We ran r2SCAN on Al₄Cu₂Li₃ in P3̄m1 and found that its 300 K resistivity of 8-nm-wide square nanowires from r2SCAN, corrected for spin-orbit interaction where applicable is 26.5 μΩ-cm, its Drude relaxation time at room temperature is 28.1 fs, its ρ_ph(77 K) from Ziman's formula (r2SCAN, with any SOC correction) is 0.57 μΩ-cm, its r2SCAN plasma frequency is 5.41 eV, its relative increase in electron-phonon resistivity with temperature at room temperature in r²SCAN (spin-orbit correction included, if any) is 0.408 % per K and its resistivity anisotropy ρ_max/ρ_min (r2SCAN, with any spin-orbit correction) is 1.16.
When Al₁₁O₁₅N in P1 is calculated with r2SCAN, the total magnetic moment per atom is 0.0 μ_B/atom.
We ran r2SCAN, with independent particles on La₂Te₅ in Cmcm and found that its k_film(365 nm) is 1.52 and its film n at 365 nm is 2.89.
We ran r2SCAN on LiRu2Si in Fm-3m and found that its rms group velocity of electrons at the Fermi energy is 6.33 10⁵ m/s, its plasma energy along the a direction is 8.69 eV, its plasma frequency for light polarized along b is 8.69 eV and its plasma frequency ω_p along c is 8.69 eV.
We ran phonons alone in r2SCAN, at 300 K on V₂C (divanadium carbide) in P3̄m1 and found that its r2SCAN electron mean free path at room temperature, including any spin-orbit correction is 10.5 nm and its phonon contribution to the electrical resistivity at room temperature at the r2SCAN level, with any spin-orbit coupling (SOC) correction included is 24.18 μΩ-cm.
When the (001) surface of Cu2ZnSiTe3S in Cm is calculated with r2SCAN+rVV10, the γ_surf is 0.5 J m⁻².
We ran r2SCAN+rVV10 on SnRb₂As₂ in Ibam and found that its atomic volume is 36 Å3/atom. As measured, SnRb2As2 (Ibam) has a volume of 36.15 Å³/atom (diffraction).
We ran the Bethe-Salpeter equation for an X-ray absorption spectrum (on r2SCAN's bands) on HgF in I4/mmm and found that its X-ray absorption cross section at the first maximum of the fluorine K edge from the Bethe–Salpeter equation is 1.06 Mb.
When Al₅Ir in I4/mcm is calculated with LDA, the reflectance at a wavelength of 58.4 nm from time-dependent density functional theory is 4.1 %, the reflectance at a wavelength of 30.4 nm from time-dependent density functional theory is 0.25 %, the inverse absorption coefficient α⁻¹ at 58.4 nm from time-dependent density functional theory is 38.5 nm and the inverse absorption coefficient α⁻¹ at 30.4 nm from time-dependent density functional theory is 55.6 nm.
When Cd₆GeO₈ in Fm3̄m is calculated with HSE06, the calculated E_g (direct) is 1.43 eV and the calculated band gap with SOC is 1.42 eV.
When BaY2CoO5 in P21/c is calculated with r2SCAN+U, the ρ_calc is 6.06 g/cm^3 and the energy relative to competing phases is -2 meV per atom.
When 1T-HfS2 in P-3m1 (temperature: 300, mass of: Hf, mass: 60.0) is calculated with Boltzmann equation in r2SCAN+D4, with Hf's mass set to 60, the Tr(κ_ph)/3 at room temperature from the phonon Boltzmann equation at the r2SCAN level, with one atomic species assigned a different mass is 17.02 W/mK, the phonon thermal conductivity κ_ph in the highest-κ direction at room temperature, from the Boltzmann equation with r2SCAN and a modified mass for one element is 24.24 W/mK, the lowest directional κ_L at room temperature (r2SCAN, phonon BTE, mass of one element altered) is 2.57 W/mK, the κ_L,max/κ_L,min at room temperature (r²SCAN, BTE, mass of one element modified) is 9.45, the isotopically pure average lattice thermal conductivity at room temperature (r2SCAN, BTE, one element's mass changed) is 17.10 W/mK and the mean relative phonon linewidth at room temperature (BTE, r2SCAN, one element's mass changed) is 1.90 %.